Calculated properties

At the r²SCAN+rVV10 level, MgInAlTe4 in No. 82 shows a V/N of 34.0 Å³ per atom.
At the r²SCAN+rVV10 level, Y2ZnO2Cl4 in No. 115 shows an enthalpy of formation of -2.79 eV atom⁻¹.
According to r2SCAN, KTaN2 in No. 122 has a density of 5.61 g cm⁻³, a decomposition energy (negative if stable) of 7 meV per atom and a crystal binding energy relative to isolated atoms of 5.71 eV atom⁻¹.
At the r2SCAN level, lithium metasilicate (Li2SiO3) in No. 15 shows a density of 3.43 g cm⁻³, a decomposition energy (negative if stable) of 168 meV per atom and a crystal binding energy relative to isolated atoms of 5.29 eV atom⁻¹. In the lab, Li2SiO3 (Cmc21) shows a density of 2.52 g/cm³ (298 K).
At the r²SCAN+rVV10 level, Tl4OCl2 in No. 123 shows an enthalpy of formation of -0.88 eV atom⁻¹.
At the r2SCAN level, lithium difluorophosphate (LiPO2F2) in No. 113 shows an enthalpy of formation of -2.68 eV atom⁻¹.
At the HSE06 level, Li4PbS3 in R-3m shows a calculated band gap of 2.69 eV.
According to r2SCAN, TaW4B3 in No. 140 (spin-restricted) has a V/N of 12.1 Å³ per atom.
At the r2SCAN level, Ba2LaBiO6 in No. 87 shows a net magnetic moment μ of 0.00 μB per atom.
According to r²SCAN+rVV10, CsAgAu2S2 in No. 63 has a V/N of 28.8 Å³ per atom.
According to PBE, SnS2O7 in Cc has a V/N of 19.0 Å³ per atom.
At the r²SCAN+D4 level, (SOCl2)2(Cl2) in No. 13 shows a density of 1.98 g cm⁻³.
According to r²SCAN+U, Sr5LaFeO8 in No. 107 has a largest atom-resolved magnetic moment of 3.77 μB, a μ_0M_s of 0.00 T and a min(E_non-FM) − EFM of -276 meV per magnetic atom.
At the PBEsol level, strontium copper tellurate (Sr2CuTeO6) in No. 87 shows a frontier d-band width of 0.64 eV, a dominant hopping parameter t for the frontier d bands of 0.053 eV, a dimensionality of the network of ions linked by large transfer integrals of 2 and a variation in orbital energy among the frontier d orbitals of 0.00 eV.
According to r2SCAN, lutetium monotelluride (LuTe) in No. 187 (spin-restricted) has a V/N of 27.6 Å³ per atom. When LuTe (Fm-3m) is measured, the volume is 26.48 Å³/atom (diffraction).
At the PBEsol+DMFT at 600 K, paramagnetic level, CaCuPt2O6 in Cmmm (double counting: following, kelvin: 600) shows a largest long-lived local moment of the paramagnet along a single axis from dynamical mean-field theory of 0.8 μB and a max. local √⟨m_z²⟩ (DMFT) of 0.92 μB.
At the HSE06 level, Cs2TeF6 in No. 225 shows a calculated band gap of 5.45 eV.
At the r²SCAN+rVV10 level, K3AgTe5 in Amm2 shows a density of 4.40 g cm⁻³, a crystal binding energy relative to isolated atoms of 2.65 eV atom⁻¹ and a total density of states (TDOS) at EF of 0.408 per eV per atom.
According to r2SCAN, LiPt2 in Fm-3m has a net magnetic moment μ of 0.00 μB per atom.
According to r2SCAN, NaLuO2 in R-3m has a density of 7.31 g cm⁻³, a decomposition energy (negative if stable) of -141 meV per atom and a crystal binding energy relative to isolated atoms of 5.83 eV atom⁻¹.
According to HSE06, K2PtO2 in No. 71 has a net magnetic moment μ of 0.00 μB per atom.
According to HSE06, Ba3Bi4Te6F6 in No. 166 has a calculated min. direct gap of 1.12 eV.
At the r2SCAN level, WMnFe in No. 74 shows a density of 12.75 g cm⁻³, a decomposition energy (negative if stable) of 142 meV per atom, a crystal binding energy relative to isolated atoms of 5.15 eV atom⁻¹ and a total density of states (TDOS) at EF of 0.87 per eV per atom.
At the PBE level, boron nitride (BN) in No. 194 shows a net magnetic moment μ of 0.00 μB per atom.